Simulation summary

When PbS (Fm-3m) is measured, the volume is 26.06 Å³/atom (250 K, diffraction). According to PET-OMAD-S (machine-learned potential), B1 lead sulfide has a volume of 26 Å³/atom.

According to HSE, Sc3InGa2N6 (space group C2) has a calculated Eg^dir of 2.918 eV.

Measurements on unstrained Si3N4 (P31c) find an optical gap of 5.6 eV (powder, diffuse reflectance edge). At the HSE06+D4 level, alpha-silicon nitride (space group P31c) (biaxially strained by -1% in the (11-20) plane) shows a calculated Eg^dir of 6.055 eV.

At the LDA level, Cr3Ge2 (space group P-6m2) (remark: without LO-TO splitting) shows an ω_max(Γ) of 404 cm^-1.

At the GGA-PBE level, an atomically thin sheet of SnPtS4 (biaxial strain ε∥ = +2.4%) shows a valence band maximum below the vacuum level of 6.1 eV.

At the GFN1-xTB (tight binding) level, 3C-germanium carbide (under uniaxial strain of +3.6% in the [111] direction) shows a lowest zone-center optical phonon frequency (negative if imaginary) of 544.3 cm^-1.

According to r²SCAN, KMnTa2O7 (space group Pmc21) has a largest single-site spin moment (m_max) of 3.900 μB.

At the SevenNet-0 (machine-learned potential) level, Pb2BiTaO6 (space group I4/m) shows a heat of formation of -1.7 eV atom⁻¹.